## Li2CaSiO4 in I-42m, tetragonal
hybrid DFT (HSE06) results
volume: 10.3 Å³ per atom
experimental value: volume = 10.33 Å³/atom (diffraction)

## La2MnPoO6 in Fm-3m, cubic
PBE+U results
volume: 15.0 Å³ per atom

## Tl3OI in Pnma
r²SCAN+rVV10 results
volume: 28.5 Å³ per atom

## Li-La-Mg-Ag compound LiLaMgAg in F-43m, cubic
DFT (r2SCAN) results
volume: 23.8 Å³ per atom

## Na2(N3)I in P21/c, monoclinic
r²SCAN+rVV10 results
volume: 20.1 Å³ per atom

## K3SbS3 in P63, hexagonal
DFT (PBE) results
volume: 35.1 Å³ per atom

## lithium magnesium iron oxide (LiMgFeO3) in Imm2, orthorhombic
r²SCAN+U results
volume: 9.0 Å³ per atom

## Gd2CCl2 in P3m1, trigonal
r²SCAN+rVV10 results
volume: 22.2 Å³ per atom
experimental value: Gd2CCl2 (P-3m1): volume = 23.20 Å³/atom (diffraction)